At the DFT-PBE level, the (11$\bar{2}$0) face of Be$_3$HgS$_2$Se$_2$ (#160) (7.3 Å film) shows an ionization potential of 5.5 eV.
At the DFT (LDA) level, a neutral Na-on-Br antisite in Na$_2$ClBr (#166) (28-atom cell, from the pure elements) shows a defect formation energy of 5.3 eV.
According to PET-MAD-S 1.6 (machine-learned potential), the (1 0 0) face of In$_2$Ga$_3$As$_5$ (#119) (4.1 Å film) has a specific surface energy of 0.5 J/m².
At the vdW-DF-cx level, Ni (Fm-3m) shows a net magnetization of 0.6 μB/atom. When it is measured, the saturation moment per atom is 0.61 μB (fcc).
According to HSE06@PBE, the (100) surface of ZnSnO3 (C2/m) (19.0 Å film) has an ionization potential of 7.6 eV.
At the MACE-MPA-0+D3(BJ) (machine-learned potential) level, Al replacing Zn in ZnGeN$_2$ (#160) (1 in 7) shows a substitution energy E$_{sub}$ of -2.7 eV.
According to DFT-PBE, the (1 1 0) face of B2 MgLa (14.0 Å film) has a mean NN distance of 3.390 Å, a slab thickness d between the centres of the outermost atoms of 11.14 Å and a minimum interatomic distance of 3.347 Å.
According to HSE06@PBE, the (1 0 0) face of Ga$_2$SeS (#31) (3.7 Å film) has a conduction band minimum below the vacuum level of 4.4 eV.
According to PBEsol0, Ti$_3$ZrO$_8$ (#25) has a calculated max. energy gap near E$_F$ of 5.080 eV and a calculated occupied-unoccupied gap of 5.080 eV.
At the MACE-MPA-0 (machine-learned potential) level, the (1 0 0) face of NiCu$_4$ (#12) (7.1 Å film) shows a specific surface energy of 1.6 J/m².
At the rVV10 level, an atomically thin sheet of ZrSnS$_4$ (#10) (1 layer) shows a conduction band minimum below the vacuum level of 6.5 eV.
According to DFT-PBE, the (0 1 0) face of HfZrNbN$_3$ (#44) (9.0 Å film) has a WF of 2.5 eV.
According to SevenNet-0 (machine-learned potential), Ag3PdZn4 (R-3m) has a Voigt–Reuss–Hill shear modulus of 14.50 GPa, a Hill-averaged Young's modulus of 41.34 GPa, a C11 of 102.9 GPa, a C12 of 82.29 GPa, a C13 of 80.12 GPa and a C33 of 157.1 GPa.
According to PBE+D3(BJ), Ta replacing Nb in HfNbS$_4$ (#164) (1 in 4) has a density of electronic states g(E) within roughly 0.4 eV on either side of the Fermi level of 0.339 states/eV per atom.
At the DFT-PBE level, the (110) surface of Ta3NbC4 (P4/mmm) (9.0 Å film) shows a mean NN distance of 2.141 Å, a slab thickness d between the centres of the outermost atoms of 6.845 Å and a minimum interatomic distance of 2.042 Å.
At the DFT-r2SCAN level, an atomically thin sheet of BAs (#194) (2 layers) shows an ionization potential of 5.2 eV.
According to revTPSS, Ca replacing Ba in BaAlSi (#187) (1 in 8) has a density of electronic states g(E) within roughly 0.4 eV on either side of the Fermi level of 0.497 states/eV per atom.
According to DFT-PBE, the (1 0 0) face of Cd$_5$S$_2$Se$_2$Te (#119) (6.5 Å film) (remark: doubtful: it includes the strain energy of another functional's geometry) has a specific surface energy of 0.3 J/m².
According to DFT-r2SCAN, Nb replacing Hf in a sheet of HfNCl (1 in 8) (remark: doubtful) has a WF of 4.4 eV.
At the DFT-r2SCAN level, the (0 0 1) face of orthorhombic PtGe (9.1 Å film) shows a density of electronic states g(E) within roughly 0.2 eV on either side of the Fermi level of 0.400 states/eV per atom.
According to DFT-r2SCAN, a neutral Na-site vacancy in Na$_6$O$_2$BrCl (#225) (40-atom cell, from the pure elements) has a defect formation energy of 3.0 eV.
According to DFT-PBEsol, C replacing N (next to 2 Ge and 1 Si) in Ge$_3$Si$_3$N$_8$ (#146) (1 in 16) has a net spin magnetic moment per cell of 1 μ_B and a maximum local spin moment of 0.380 μ_B.
At the DFT-r2SCAN level, the (1 1 0) face of fluorite-type LuH$_2$ (5.3 Å film) shows a density of electronic states g(E) within roughly 0.2 eV on either side of the Fermi level of 0.291 states/eV per atom.
According to HSE06@PBE, the (10$\bar{1}$1) face of PbSb2O6-type SrSb$_2$O$_6$ (#162) (10.5 Å film) has a calculated VBM–CBM gap of 3.9 eV. In experiments on bulk SrSb2O6 (P-31m), the band gap is 5.0 eV (powder, optical).
According to DFT-PBE, Cu replacing Si (next to 3 Co, 6 Si and 1 Ti) in TiCoNiSi$_6$ (#156) (1 in 24) has a density of electronic states g(E) within roughly 0.4 eV on either side of the Fermi level of 0.349 states/eV per atom.
According to EAM (force field), the (0 0 1) face of NiAl$_5$ (#10) (19.4 Å film) (remark: doubtful: the cells may differ in a second way, such as a distortion that only some of them made, so their differences needn't come from the stated change) has a specific surface energy of 1.0 J/m².
According to DFT-PBEsol, a neutral Se-site vacancy (site 1 of 4) in a sheet of BiSb$_3$Se$_4$Te$_2$ (20-atom cell, from the pure elements) has a defect formation energy of 1.4 eV.
At the DFT-PBEsol level, the (100) surface of R-Nb2O5 (C2/m) (19.4 Å film) shows a calculated minimum direct band gap of 1.956 eV. In experiments on bulk Nb2O5 (orthorhombic, Pbam), the band gap is 3.5 eV.
At the DFT-PBE level, the (10$\bar{1}$0) face of HfSiO$_4$ (#186) (5.1 Å film) shows a specific surface energy of 0.4 J/m².
At the DFT (LDA) level, BaSrCuO$_3$ (#44) shows an a of 3.606 Å, a length of lattice vector b of 3.976 Å, a length of lattice vector c of 12.58 Å, a volumetric mass density of 6.197 g/cc, a mean NN distance of 2.121 Å and a minimum interatomic distance of 1.874 Å.
According to PBE+D3(BJ), a neutral Ga vacancy (4-fold site) in Ga2CS (R3m) (28-atom cell, from the pure elements) (remark: doubtful: it includes the strain energy of another functional's geometry) has a defect formation energy of 2.9 eV.
According to DFT-r2SCAN, the (0 1 0) face of Ge$_2$BiSbTe$_5$ (#8) (9.2 Å film) has a WF of 4.7 eV.